Calculated properties

Within PBE, a neutral bismuth vacancy defect in rhombohedral bismuth iron oxide (supercell of 30 atoms) is found to have a mean outward displacement of first-shell atoms from the defect site of 0.251 Å and a maximum change in position of a host atom of 0.367 Å.
Within r2SCAN, a neutral germanium vacancy defect (next to 6 Co and 3 Ti) in Ti3Co3Ge2Si (space group P3) (vs. pure elements, 27 atoms/cell) is found to have a ΔEf of 2.73 eV.
A neutral In vacancy in Cu2InAlSe4 (space group P-3m1) (32-atom cell) was studied in PBE, where its computed electronic gap between occupied and empty levels equals 0.000 eV.
As measured, SnO2 (P42/mnm) has an electron affinity of 4.45 eV. Within HSE06@PBE, the tin(IV) oxide(0001) surface (space group P3_221) (t_film = 8.3 Å) is found to have an electron affinity (EA) of 5.37 eV.
A neutral arsenic vacancy defect (site 2 of 2) in ordered InP0.25As0.5Sb0.25 (space group R3m) (vs. pure elements, 32 atoms/cell) was studied in SevenNet-0 (machine-learned potential), where its ΔEf equals 1.47 eV.
Measurements on SrSnO3 (Pnma) find a volume of 13.07 Å³/atom (diffraction). cubic strontium tin oxide (space group Pm-3m) was studied in PBE, where its average volume per atom equals 13.8 Å³/atom.
Within WC, the (111) surface of vacancy-ordered double perovskite rubidium hexabromostannate(IV) (t_film = 6.1 Å) is found to have an electron affinity (EA) of 4.58 eV.
Experiment gives Al2SiO5 (Pnnm) a band gap of 9.2 eV (andalusite, 300 K, normal-incidence specular reflectance). Within PBE+D3(BJ), andalusite (Al2SiO5) is found to have a computed width of the largest electronic gap close to EF of 4.832 eV and a computed electronic gap between occupied and empty levels of 4.832 eV.
Within LDA, the caesium lead bromide(100) surface (space group I4/mcm) (t_film = 7.9 Å) is found to have a mean NN distance of 2.952 Å, a slab thickness between the outermost nuclei of 6.651 Å and a minimum interatomic distance of 2.743 Å.
HfSnSiGeO8 (space group Cm) was studied in PBE, where its density ρ equals 6.075 g cm⁻³, its mean NN distance equals 1.880 Å, its cell parameter a equals 10.53 Å, its lattice parameter b equals 3.856 Å, its lattice parameter c equals 7.585 Å and its angle between the a and c axes of the conventional cell equals 111.1 deg.
Within PBEsol, aluminum on the silicon site (site 1 of 2) in 6R-calcium disilicide (sublattice concentration 1/16) (remark: doubtful) is found to have a ΔE_sub of 0.45 eV.
The (11-20) surface of InGa4As5 (space group R3m) (4.1 Å film) was studied in PBEsol, where its electron affinity (EA) equals 3.71 eV.
A (111) slab of LiZn (t ≈ 14 Å, outermost Zn atoms replaced with Cd) was studied in PBE, where its N(E) within ~0.2 eV of EF equals 0.412 states/eV per atom.
As measured, CdS (P63mc) has an electron affinity of 4.5 eV (n-type). Within revPBE+D3(BJ), the wurtzite cadmium monosulfide(10-10) surface (space group P6_3mc) (t_film = 7.1 Å) is found to have an electron affinity (EA) of 3.99 eV.
Within r2SCAN+D3(BJ), a two-dimensional crystal of PbGa2GeTe2 (space group C2/m) (2 ML) is found to have a cleavage energy Ecl of 0.25 J m-2.
As measured, the (110) surface of GaSb (F-43m) has an ionisation energy of 4.91 eV ((110) face). Within LDA, the zinc blende gallium(III) antimonide(110) surface (t_film = 17.3 Å) is found to have an ionisation energy of 4.55 eV.
Within PET-OMAD-S (machine-learned potential), a neutral magnesium-on-zinc antisite defect (next to 1 S and 3 Se) in ordered Mg0.5Zn0.5S0.75Se0.25 (space group P3m1) (vs. pure elements, 32 atoms/cell) is found to have a ΔEf of -0.98 eV.
Within LAK, MnVO3 (space group R3c) is found to have a max. atomic spin moment ms of 4.165 μB.
When CrTe2 (P-3m1) is measured, the saturation moment per atom is 0.7 μB (magnetisation). 1T-CrTe2 (space group P-3m1) was studied in revPBE, where its total magnetic moment per atom equals 0.81 Bohr magnetons per atom.
A neutral hafnium-on-zirconium antisite defect in ordered Hf0.25Zr0.5Ti0.25O2 (space group I-42m) (vs. pure elements, 24 atoms/cell) was studied in MACE-MPA-0 (machine-learned potential), where its ΔEf equals -0.58 eV.
Within HSEsol, a two-dimensional crystal of SnBiSbTe4 (space group R3m) (2 ML) is found to have a computed band gap of 0.65 eV.
Within optB88-vdW, a two-dimensional crystal of titanium disulphide (space group P-3m1) (3 ML) is found to have a cleavage energy Ecl of 0.48 J m-2.
the TiWSi4(110) surface (space group F222) (t_film = 4.0 Å) was studied in MACE-MPA-0 (machine-learned potential), where its surface energy per unit area equals 1.94 J m-2.
the ordered SrZr0.5Ti0.5O3(100) surface (space group I4/m) (t_film = 8.4 Å) was studied in PBEsol, where its electron affinity (EA) equals 3.10 eV.
Within LDA, the NaAg4Br5(100) surface (space group C2/m) (t_film = 6.0 Å) is found to have an ionisation energy of 6.05 eV.
Within PET-OMat-S (machine-learned potential), ordered Sn0.375Si0.125Ge0.5 (space group P-43m) is found to have a bulk modulus K of 50 GPa.
Within PW91, the (001) surface of diamond cubic Si (space group Fd-3m) (10.9 Å film, hydrogen-capped) is found to have an electron affinity (EA) of 3.87 eV.
Experiment gives Li4GeO4 (Cmcm) a volume of 9.60 Å³/atom (diffraction). Within LAK, lithium orthogermanate (space group Cmcm) is found to have an average volume per atom of 9.7 Å³/atom.
Within r2SCAN+D3(BJ)-ATM, Ge substituting for As (site 1 of 4) in NbMo3As4 (space group Pm) (under -1% of biaxial strain in the (001) plane (on the ordered crystal's own axes), 1 in 16) (remark: doubtful: it includes the strain energy of another functional's geometry) is found to have a ΔE_sub of 0.56 eV.
the Ga5AlN6(10-10) surface (space group P31m) (t_film = 14.4 Å) was studied in PBE0@PBE, where its ionisation energy equals 7.16 eV.
Within PBEsol, the (010) surface of M'-YTaO4 (space group P2/c) (16.6 Å film) is found to have an electron affinity (EA) of 3.42 eV.
the LaAlH6(11-20) surface (space group R-3m) (t_film = 16.1 Å) was studied in PBEsol, where its electron affinity (EA) equals 3.25 eV.